Computed values

When Ti₂Au₂AlIn (space group No. 115) is calculated with PET-OMat-S (machine-learned potential), the volume is 20.0 Å³ per atom. When VPt₃S₈ (space group No. 12) is calculated with rVV10, the formation energy is -0.55 eV per atom. We ran HSE06 hybrid DFT on Zr₃SSe₂Te₃ (space group No. 156) (remark: doubtful: it includes the strain energy of another functional's geometry) and found that its formation energy is -1.33 eV per atom. When BaIrPbO₆ (space group No. 149) is calculated with optB88-vdW, the density of states within about 0.2 eV of the Fermi level is 0.740 states/eV per atom, the spin polarisation near the Fermi level is 26.45 % and the largest spin moment on one atom is 0.498 μB. We ran r2SCAN meta-GGA on Ge2SiN4 (space group I-42d) and found that its median energy of the optical transitions is 9.356 eV. We ran r2SCAN meta-GGA on Ge₃SiC₂ (space group No. 8) (at 7.5 GPa) and found that its density of states within about 0.2 eV of the Fermi level is 0.061 states/eV per atom. We ran LAK on Li2MgI4 (space group Cmmm) and found that its calculated smallest direct gap is 4.199 eV. In experiments on NbSe2 (P-6m2), the volume is 21.56 Å³/atom (diffraction). When 1T-niobium diselenide is calculated with GFN1-xTB (tight binding), the volume is 17.3 Å³ per atom.